Computed values

DFT (PBEsol) gives the (010) surface of SrTaNO2 (Pmc21) (11.5 Å film) an electron affinity (EA) of 3.67 eV.

DFT (PBE) predicts that a freestanding sheet of CdI2-type PtSe₂ (2 ML) has an electron affinity (EA) of 4.45 eV.

PBE+D3 predicts that alpha-CdSO₄(100) surface (thickness t = 6.5 Å) has an electron affinity (EA) of 4.54 eV.

r2SCAN+rVV10 gives the (100) face of nadorite (PbSbO₂Cl) (thickness t = 5.7 Å) an electron affinity (EA) of 4.20 eV.

DFT (PBE) predicts that the (11-20) surface of NaSnP (P63mc) (3.8 Å film) has an electron affinity (EA) of 3.09 eV.

HSE06@PBE predicts that As at the S position in a sheet of Al₂SeS (sublattice concentration 1/8) has an electron affinity (EA) of 5.00 eV.

DFT (PBE) gives the (11-20) surface of Ca2NI (R-3m) (3.8 Å film) an electron affinity (EA) of 1.96 eV.

DFT (PBE) gives 3C-SiC(110) surface (F4̄3m) (H-passivated thin film, t = 13.9 Å) an electron affinity (EA) of 3.39 eV.

DFT (PBE) predicts that orthorhombic LaScO₃(001) surface (thickness t = 8.5 Å) has an electron affinity (EA) of 1.88 eV.

DFT-LDA gives a freestanding sheet of SnGeO₂ (remark: doubtful: it relaxed to a cell whose proportions differ from the given one's by over 8%) an electron affinity (EA) of 3.10 eV.

When the (110) surface of AlSb (F-43m) is measured, the electron affinity is 3.6 eV ((110) face, photoelectric threshold minus the band gap). HSE06@PBE predicts that the (110) face of aluminum antimonide (AlSb) (thickness t = 4.4 Å) has an electron affinity (EA) of 3.47 eV.

DFT-LDA gives a sheet of In6TeSe2S3 (Cm) (1 layer) (remark: doubtful) an electron affinity (EA) of 4.83 eV.

RPBE gives the (101̄0) face of aluminum indium gallium arsenide (AlIn₂Ga₃As₆) (P31m) (thickness t = 18.4 Å) an electron affinity (EA) of 3.69 eV.

DFT (PBE) gives LN-type ZnSnO₃(112̄0) surface (thickness t = 8.0 Å) an electron affinity (EA) of 6.00 eV.

HSE06@PBE predicts that the (010) surface of Ge5STe4 (Cm) (6.1 Å film) has an electron affinity (EA) of 4.09 eV.

r2SCAN meta-GGA gives the (110) face of calcium vanadium oxide (CaV₂O₆) (C2/m) (thickness t = 10.4 Å) an electron affinity (EA) of 4.85 eV.

DFT (PBEsol) gives the (0001) surface of LuF3 (P-3c1) (6.8 Å film) an electron affinity (EA) of 2.08 eV.

r2SCAN meta-GGA predicts that a sheet of Sb2Se3 has an electron affinity (EA) of 4.24 eV.

PBE+D3 predicts that ZnSnCTe(112̄0) surface (R3m) (thickness t = 7.6 Å) has an electron affinity (EA) of 4.31 eV.

SCAN predicts that a sheet of MnBi2Te4 (R-3m) (2 layers) has an electron affinity (EA) of 4.09 eV.

revPBE gives the (100) face of zirconium hafnium oxide (ZrHfO₄) (I4̄m2) (thickness t = 4.0 Å) an electron affinity (EA) of 2.61 eV.

r2SCAN meta-GGA predicts that MgCdSSe(112̄0) surface (P3m1) (thickness t = 4.2 Å) has an electron affinity (EA) of 3.37 eV.

DFT-LDA gives the (001) face of aluminum hydride (AlH₃) (Pnnm) (thickness t = 8.6 Å) an electron affinity (EA) of 3.78 eV.

Measurements on AlN (P63mc) find an electron affinity of 1.9 eV. PBE+D3(BJ) gives the (101̄0) face of aluminum nitride (AlN) (thickness t = 21.4 Å) an electron affinity (EA) of 2.75 eV.